DFT results

Be<sub>3</sub>Ni [I4/mmm] was studied in r2SCAN meta-GGA, where its volume equals 8.3 Å³ per atom.

Within HSEsol, barium metatantalate (BaTa<sub>2</sub>O<sub>6</sub>) [Pbam] is found to have a volume of 13.5 Å³ per atom.

Within r2SCAN meta-GGA, Bi<sub>7</sub>CrO<sub>48</sub>Ru<sub>16</sub> [P-31m] is found to have a volume of 12.3 Å³ per atom.

Measurements on CuPtAsS2 (Cmc21) find a volume of 17.45 Å³/atom (diffraction). CuPtAsS2 [Cmc21] was studied in r2SCAN meta-GGA, where its volume equals 17.5 Å³ per atom.

Measurements on FeVO4 (P-1) find a volume of 12.85 Å³/atom (diffraction). triclinic FeVO4 [P-1] was studied in r2SCAN+U, where its volume equals 13.0 Å³ per atom.

Measurements on NbTe4 (P4/mcc) find a volume of 27.67 Å³/atom (diffraction). Within r2SCAN meta-GGA, niobium tetratelluride (NbTe<sub>4</sub>) [P4/mcc] is found to have a volume of 30.2 Å³ per atom.

AlNi<sub>16</sub>O<sub>48</sub>Sn<sub>15</sub> [R3] was studied in r2SCAN+U, where its volume equals 11.0 Å³ per atom.

Within r2SCAN meta-GGA, Zr<sub>2</sub>CH [P3m1] (spin-paired calculation) is found to have a volume of 13.3 Å³ per atom.

Ga<sub>7</sub>Pt<sub>4</sub>Y<sub>3</sub> [C2/m] (spin-paired calculation) was studied in r2SCAN+rVV10, where its volume equals 18.0 Å³ per atom.

Within r2SCAN meta-GGA, BiO<sub>48</sub>Pm<sub>15</sub>Se<sub>8</sub> [P1] is found to have a volume of 13.0 Å³ per atom.

ordered Mg<sub>0.0625</sub>Zn<sub>0.9375</sub>GeP<sub>2</sub> [I-4] was studied in r2SCAN meta-GGA, where its volume equals 20.0 Å³ per atom.

Experiment gives Cu2O (Pn-3m) a volume of 12.96 Å³/atom (diffraction). Within r2SCAN meta-GGA, red copper oxide (Cu<sub>2</sub>O) [Fm-3m] is found to have a volume of 11.0 Å³ per atom.

Within r2SCAN meta-GGA, CuSr<sub>3</sub>Zn<sub>3</sub> [C2/m] is found to have a volume of 27.4 Å³ per atom.

In experiments on Sb2Se2Te (R3m), the volume is 28.79 Å³/atom (diffraction). Sb<sub>2</sub>Se<sub>2</sub>Te [R3m] was studied in HSE06+D3, where its volume equals 26.9 Å³ per atom.

monazite-type neodymium orthoarsenate was studied in r2SCAN meta-GGA, where its volume equals 13.3 Å³ per atom.

Within r2SCAN+rVV10, kawazulite (Bi<sub>2</sub>SeTe<sub>2</sub>) is found to have a volume of 33.1 Å³ per atom.

GaAl3N4 [Cm] was studied in r2SCAN meta-GGA, where its volume equals 10.7 Å³ per atom.

Within r2SCAN meta-GGA, Bi<sub>6</sub>O<sub>12</sub>U [R-3] is found to have a volume of 16.4 Å³ per atom.

Bi<sub>2</sub>SnZn [I-42d] was studied in r2SCAN meta-GGA, where its volume equals 34.7 Å³ per atom.

Within HSE06+D3, CdO<sub>32</sub>Pb<sub>7</sub>Ti<sub>12</sub> [Cm] is found to have a volume of 13.1 Å³ per atom.

CrSe7F48 [R-3] was studied in HSE06+D3, where its volume equals 14.6 Å³ per atom.

C<sub>3</sub>ScTa<sub>2</sub> [Immm] was studied in r2SCAN meta-GGA, where its volume equals 11.4 Å³ per atom.

Within r2SCANh, BaBi<sub>2</sub>O<sub>6</sub> [P-31m] is found to have a volume of 17.3 Å³ per atom.

Within r2SCAN+rVV10, BeHg<sub>3</sub>Se<sub>4</sub> [I-42m] is found to have a volume of 25.4 Å³ per atom.

Within r2SCAN+rVV10, SSb<sub>2</sub>Sn<sub>2</sub>Te<sub>4</sub> [P-3m1] is found to have a volume of 30.6 Å³ per atom.

InSn<sub>3</sub>Y<sub>2</sub> [Cmmm] was studied in r2SCAN+rVV10, where its volume equals 25.5 Å³ per atom.

Ag<sub>7</sub>O<sub>28</sub>P<sub>8</sub>Tl [P1] was studied in r2SCAN meta-GGA, where its volume equals 12.7 Å³ per atom.

Within r2SCAN meta-GGA, O<sub>6</sub>Sn<sub>2</sub>Ti [P4<sub>2</sub>/mnm] is found to have a volume of 11.5 Å³ per atom.

Within HSE06 hybrid DFT, BaNb<sub>2</sub>O<sub>4</sub> [Pbcm] is found to have a volume of 14.1 Å³ per atom.

S<sub>4</sub>SbSc<sub>5</sub> [Immm] was studied in r2SCAN+rVV10, where its volume equals 19.1 Å³ per atom.

O<sub>6</sub>Ti<sub>2</sub>V [P4<sub>2</sub>/mnm] was studied in HSE06 hybrid DFT, where its volume equals 10.1 Å³ per atom.

Within HSE06 hybrid DFT, CuLa<sub>2</sub>LiO<sub>16</sub>W<sub>4</sub> [P1] is found to have a volume of 13.6 Å³ per atom.